Computed values

Within HSE12, HfSi3CGe3 in R3m is found to have a calculated minimum direct band gap of 1.914 eV.
La2AsSe in Pmmn was studied in OFR2, where its calculated energy gap equals 0.00 eV.
Measurements on unstrained Li2O (Fm-3m) find a volume of 8.22 Å³/atom (diffraction). alpha-Li2O (uniaxial [110] strain of +2.4%) was studied in PET-OMAD-S (machine-learned potential), where its mean atomic volume equals 8.1 Å³ per atom.
La2AsTe in R-3m was studied in r²SCAN, where its heat of formation equals -1.91 eV per atom.
Within r2SCAN+rVV10+SOC, NbF4 (niobium fluoride) in I4/mmm (uniaxial [100] strain of +1%) is found to have an electronic density of states near the Fermi level (within about 0.2 eV) of 0.419 states/eV per atom, an E_strained − E_unstrained of 1.090 meV atom⁻¹ and a uniaxial stress (+ tensile, − compressive) of 2.898 GPa.
Within GGA-PBEsol, the Be-Ir-Tl compound Be4IrTl in F-43m is found to have a softest optical mode frequency at q = 0 (negative if unstable) of 135.5 cm^-1.
Ni3AgN (nickel silver nitride) in Pm-3m ((001) in-plane biaxial strain of +3%) was studied in TM, where its electronic density of states near the Fermi level (within about 0.2 eV) equals 0.912 states/eV per atom, its spin polarization near EF equals -29.37 %, its maximum local spin moment equals 0.293 Bohr magnetons, its E_strained − E_unstrained equals 19.98 meV atom⁻¹ and its mean in-plane normal stress in the tension-positive convention equals 9.231 GPa.
Within BLYP, Li2GeSe3 in Imm2 is found to have a mean atomic volume of 25.5 Å³ per atom.
Within LDA, ordered Rb0.5K0.5Br in R-3m is found to have a static relative permittivity of 4.9.
Within r2SCAN+rVV10, CrGa2Se4 (chromium gallium selenide) in P-3m1 (remark: without LO-TO splitting) is found to have a highest phonon wavenumber at q = 0 (without LO–TO splitting) of 274 cm^-1.
Within r²SCAN, the W-Pt compound WPt3 in Pmmm is found to have a mean atomic volume of 15.2 Å³ per atom.
Within LDA, TiOs2Sn in Fm-3m is found to have a bulk modulus B0 of 272 GPa.
Au2CrO2 in P-3m1 (+1% biaxial strain in the (0001) plane, other dimensions held) was studied in HISS (remark: doubtful: the k-mesh, or the interpolation on it, may be too coarse), where its net magnetic moment μ equals 0.60 μB per atom.
Within GGA-PBEsol, TiMoN2 (titanium molybdenum nitride) in Pmmn is found to have an intrinsic resistivity at 300 K of 21.9 μΩ cm.
Within r²SCAN, Cs4I3F in Pm-3m is found to have an average electron effective mass of 0.40 m₀.
Within GGA-PBEsol, the W-Pt-Al compound W6PtAl in Pm-3 is found to have a softest optical mode frequency at q = 0 (negative if unstable) of 106.3 cm^-1, a λ of 0.287 and an electronic mean free path at T = 300 K of 7.179 nm.
the Ti-Ta-Zn compound TiTaZn2 in P4/mmm was studied in GGA-PBEsol, where its calculated energy gap equals 0.00 eV.
Measurements on InN (Fm-3m) find a bulk modulus of 163 GPa (rock-salt, high-pressure phase, zero-pressure value, energy-dispersive XRD). rock salt InN was studied in r²SCAN, where its bulk modulus B0 equals 186 GPa.
Within r²SCAN, AgMg2BO4 in I-42m is found to have a softest optical mode frequency at q = 0 (negative if unstable) of 121.7 cm^-1.
the Sc-Pt-Cd compound ScPt2Cd in I-4m2 (constrained to the ScPt2In lattice) was studied in r2SCAN+D3(BJ)-ATM+SOC, where its electronic density of states near the Fermi level (within about 0.2 eV) equals 0.368 states/eV per atom and its average electron speed at the Fermi level equals 5.511 10⁵ m/s.
Sr2Cu2TiSe5 (strontium copper titanium selenide) in C2/m was studied in GGA-PBEsol, where its Debye temperature ΘD from the average sound velocity equals 254.6 K.
Within r2SCAN+D3(BJ)-ATM+SOC, TaPd in P4/mmm is found to have an electronic density of states near the Fermi level (within about 0.4 eV) of 0.670 states/eV per atom.
Sn3GeS6Se2 in P3m1 was studied in optB86b-vdW, where its average electron effective mass equals 0.40 m₀.
Within SevenNet-0 (machine-learned potential), the Ta-Mo compound Ta5Mo in P-3m1 is found to have a C44 of 21.44 GPa, a Poisson's ratio (Hill) of 0.455, a speed of sound (longitudinal, polycrystalline) of 3.835 km/s, a transverse sound velocity vt of the polycrystalline aggregate of 1.097 km/s and a Debye temperature ΘD from the average sound velocity of 142.7 K.